DFT results

Hf$_2$SnSe$_6$, V$_\text{Se}$[0] defect in a sheet, 36-atom cell
functional: HSE
IP: 6.24 eV

CrFe$_4$Rh (space group F-43m, No. 216), V$_\text{Rh}$[0] defect, 24-atom cell
functional: HSE12s
DOS within ~0.4 eV of E$_F$: 0.396 states/eV per atom
near-E$_F$ spin polarization: -31.49 %
net spin magnetization integrated over the cell: 69.7 μB
max. atomic spin moment m$_s$: 3.879 μB

CaScTiPt$_2$(100) (space group I-4m2, No. 119), 10.9 Å film
functional: r²SCAN
mean nearest-neighbor separation: 2.672 Å
extent of the slab's atomic coordinates along the surface normal: 8.997 Å
closest atom–atom distance: 2.451 Å

fluorite CeO$_2$(111), 15.6 Å film
functional: CHGNet 0.3.0 (machine-learned potential)
specific surface energy: 0.60 J m-2
observed: CeO2 (Fm-3m): mean surface energy = 1.16 J/m² (surface enthalpy, anhydrous surface, averaged over facets, calorimetry on nanoparticles)

YAu$_2$Ga$_2$(100) (space group P4/nmm, No. 129), 8.5 Å film
functional: r²SCAN
mean nearest-neighbor separation: 2.682 Å
extent of the slab's atomic coordinates along the surface normal: 8.089 Å
closest atom–atom distance: 2.566 Å

Ba$_2$TiOF$_6$ (space group Cc, No. 9), Br$_\text{F}$ defect (site 2 of 6), 1 in 24
functional: r²SCAN
theoretical largest gap near E$_F$: 3.607 eV
theoretical HOMO-LUMO gap: 3.607 eV

Pb$_3$Zn$_2$S$_2$Te$_3$ (space group Cm, No. 8)
functional: r²SCAN
enthalpy of formation: -0.50 eV/atom

NiPd$_2$Fe (space group P4/mmm, No. 123)
functional: r²SCAN
DOS within ~0.4 eV of E$_F$: 0.681 states/eV per atom
near-E$_F$ spin polarization: -61.64 %
max. atomic spin moment m$_s$: 3.399 μB

Cr$_2$O$_3$, (010)-oriented film, about 8 Å thick, with Al for the outermost Cr
functional: GGA-PBEsol
theoretical band gap: 0.20 eV

ZrWO$_4$ (space group I4$_1$/amd, No. 141)
functional: PET-OMAD-S (machine-learned potential)
arithmetic mean of the Voigt and Reuss shear moduli: 129.1 GPa
E$_{VRH}$: 338.0 GPa
stiffness matrix element C11: 535.0 GPa
stiffness matrix element C12: 165.7 GPa
stiffness matrix element C13: 178.6 GPa
stiffness matrix element C33: 537.7 GPa

CaAsP$_2$ (space group P-1, No. 2), V$_\text{As}$[0] defect, 32-atom cell, from the pure elements
functional: DFT-LDA
remark: doubtful: it includes the strain energy of another functional's geometry
defect formation enthalpy ΔH$_f$: 1.28 eV

scheelite-type ScVO$_4$, Mn$_\text{V}$ defect, 1 in 4
functional: r2SCAN+rVV10
theoretical largest gap near E$_F$: 1.638 eV
theoretical HOMO-LUMO gap: 1.638 eV
observed: undoped ScVO4 (I41/amd): optical gap = 3.49 eV (77 K, lowest band of the luminescence excitation spectrum)